Simulation summary

Q: What does PET-OMat-S (machine-learned potential) give for Bi4P3Se (Pm)?
A: The average volume per atom is 27 Å3/atom.

Experimentally, ZrO2 (monoclinic, P21/c) has a smallest direct gap of 5.3 eV (electron energy loss spectroscopy).
Task: estimate the DFT-HSE06 result for ZrO₂ (C2/m).
Answer: computed minimum vertical band gap 6.162 eV

Q: What does r²SCAN+rVV10 give for neutral antisite iridium on the ruthenium sublattice (site 1 of 2) in Ru₂IrCuAl₄ (P4/mmm) (32-atom cell)?
A: The D(E) averaged from about 0.4 eV below to about 0.4 eV above E_F is 0.259 states/eV per atom.

Q: What does rMS-RPBEl give for an iodine atom occupying a selenium lattice site (next to 3 Cu and 1 Hf) in Cu₂HfSe₂Te (P-1) (1 in 8) (remark: doubtful: it includes the strain energy of another functional's geometry)?
A: The ΔE_sub is 1.4 eV.

Task: estimate the rVV10 result for a neutral Pt vacancy (site 2 of 2) in TiPt4S10 (P-3m1) (45-atom cell).
Answer: D(E) averaged from about 0.4 eV below to about 0.4 eV above E_F 0.373 states/eV per atom

Q: What does HISS give for an In₂GeTe(110) slab (I-42d) (6.8 Å film) (remark: doubtful: it includes the strain energy of another functional's geometry)?
A: The surface energy per unit area is 0.5 J/m2.

Task: estimate the DFT (LDA) result for Ta₃Te₂ (I4/mmm).
Answer: D(E) averaged from about 0.2 eV below to about 0.2 eV above E_F 0.484 states/eV per atom

Task: estimate the DFT-PBEsol result for Ir substituting for Co (next to 12 Co) in Co7Ni (Fm-3m) (1.79% Ir).
Answer: D(E) averaged from about 0.4 eV below to about 0.4 eV above E_F 1.143 states/eV per atom, spin polarization around the Fermi energy -58.42 %, total spin moment per cell 93.43 Bohr magnetons and largest single-site spin moment (m_max) 1.659 Bohr magnetons

As measured, CdO (Fm-3m) has a smallest direct gap of 2.26 eV (polycrystal, optical, degenerate n-type, annealed at 900 C, Burstein shifted, photocurrent spectroscopy).
Q: What does DFT (LDA) give for a CdO(111) slab (Pm-3n) (3.6 Å film)?
A: The computed minimum vertical band gap is 1.831 eV.

Task: estimate the DFT-r2SCAN result for neutral nitrogen at an interstitial site in Mg₂YPd₅ (I4/mmm) (32-atom cell).
Answer: D(E) averaged from about 0.4 eV below to about 0.4 eV above E_F 0.290 states/eV per atom

Task: estimate the DFT-PBEsol result for a cadmium atom occupying a vanadium lattice site (12-fold site) in V₃B₂ (P4/mbm) (1 in 18).
Answer: D(E) averaged from about 0.4 eV below to about 0.4 eV above E_F 0.428 states/eV per atom

Q: What does HISS give for a Rh₃CuZn₂(010) slab (Cmmm) (18.9 Å film)?
A: The computed bandgap is 0.0 eV.

Q: What does TASK give for Ca₄FeO₅ (I4/m)?
A: The net magnetic moment μ is 0.4 Bohr magnetons per atom.

Task: estimate the DFT-r2SCAN result for Sn₂SbTeSe₃ (C2).
Answer: D(E) averaged from about 0.4 eV below to about 0.4 eV above E_F 0.323 states/eV per atom and mixing energy relative to Sn₂SbSe₄ and Sn₂SbTe₄ in the Fdd2 structure 3.073 meV/atom

Task: estimate the DFT-r2SCAN result for a MgSc₂Ir(110) slab (Fm-3m) (9.4 Å film).
Answer: work function φ 4.0 eV

Q: What does DFT (LDA) give for Ca8Ta8SO27 (Pmm2)?
A: The computed max. energy gap near E_F is 1.787 eV and the computed gap between the highest occupied and lowest unoccupied levels is 1.787 eV.